Simulation summary

B3LYP predicts that zircon ErVO4 has a second-order elastic constant C33 of 318 GPa, a second-order elastic constant C44 of 50.2 GPa and a second-order elastic constant C66 of 22.9 GPa. Measurements on ErVO4 (I41/amd) find a C33 of 313 GPa (Brillouin scattering), a C44 of 50.1 GPa (Brillouin scattering) and a C66 of 17.7 GPa (Brillouin scattering). r²SCAN0 predicts that zinc-blende ZnSe (F-43m) has a second-order elastic constant C33 of 93.0 GPa, a second-order elastic constant C44 of 42.4 GPa and a second-order elastic constant C66 of 42.4 GPa. As measured, it has a C44 of 44.1 GPa (298 K). vdW-DF3-opt2 predicts that CsCl-type YMg has a second-order elastic constant C33 of 52.5 GPa, a second-order elastic constant C44 of 39.3 GPa and a second-order elastic constant C66 of 39.3 GPa. In experiments on it, the C44 is 39 GPa. vdW-DF3-opt2 predicts that alpha-Al2O3 (R-3c, no. 167) has a second-order elastic constant C33 of 467 GPa, a second-order elastic constant C44 of 142 GPa and a second-order elastic constant C66 of 158 GPa. When it is measured, the C33 is 490.2 GPa (corundum, single crystal, 298 K), the C44 is 147.2 GPa (sapphire, single crystal) and the C66 is 168 GPa (corundum, single crystal, adiabatic). PBE0 predicts that Li2GeO3 (Cmc21, no. 36) has a second-order elastic constant C33 of 138 GPa, a second-order elastic constant C44 of 57.2 GPa and a second-order elastic constant C66 of 38.5 GPa. BEEF-vdW predicts that cubic diamond (C) has a second-order elastic constant C33 of 1058 GPa, a second-order elastic constant C44 of 562 GPa and a second-order elastic constant C66 of 562 GPa. In the lab, it shows a C44 of 576 GPa (diamond, 300 K). revPBE+D3 gives Pt (Fm-3m) a second-order elastic constant C33 of 361 GPa, a second-order elastic constant C44 of 82.7 GPa and a second-order elastic constant C66 of 82.7 GPa. As measured, Pt (Fm-3m) has a C44 of 76 GPa (fcc). PBEsol predicts that filled skutterudite CeFe4P12 has a second-order elastic constant C33 of 385 GPa, a second-order elastic constant C44 of 135 GPa and a second-order elastic constant C66 of 135 GPa. HSE06+D3 predicts that Ti2InC MAX phase has a second-order elastic constant C33 of 320 GPa, a second-order elastic constant C44 of 115 GPa and a second-order elastic constant C66 of 139 GPa. r2SCAN gives rock-salt YS (Fm-3m) a second-order elastic constant C33 of 243 GPa, a second-order elastic constant C44 of 26.5 GPa and a second-order elastic constant C66 of 26.5 GPa. Experiment gives it a C44 of 30 GPa. LAK gives CoBr2 (P-3m1, no. 164) a second-order elastic constant C33 of 26.3 GPa, a second-order elastic constant C44 of 4.3 GPa and a second-order elastic constant C66 of 17.6 GPa. r²SCAN+D3 predicts that Ti3SiC2 (P63/mmc, no. 194) has a second-order elastic constant C33 of 388 GPa, a second-order elastic constant C44 of 168 GPa and a second-order elastic constant C66 of 151 GPa. LDA predicts that gamma′-Ni3Al (Pm-3m) has a second-order elastic constant C33 of 286 GPa, a second-order elastic constant C44 of 152 GPa and a second-order elastic constant C66 of 152 GPa. Experiment gives it a C44 of 124 GPa (single crystal). SCAN gives zinc-blende InP (F-43m, no. 216) a second-order elastic constant C33 of 98.9 GPa, a second-order elastic constant C44 of 47.6 GPa and a second-order elastic constant C66 of 47.6 GPa. In experiments on it, the C44 is 46 GPa. HSEsol gives rock-salt ZrN (Fm-3m) a second-order elastic constant C33 of 615 GPa, a second-order elastic constant C44 of 135 GPa and a second-order elastic constant C66 of 135 GPa. In experiments on it, the C44 is 138 GPa (rock salt). optB86b-vdW gives inyoite (CaB3O3(OH)5·4H2O) (remark: it relaxed far from the starting structure) a second-order elastic constant C33 of 54.1 GPa, a second-order elastic constant C44 of 26.6 GPa and a second-order elastic constant C66 of 16.1 GPa.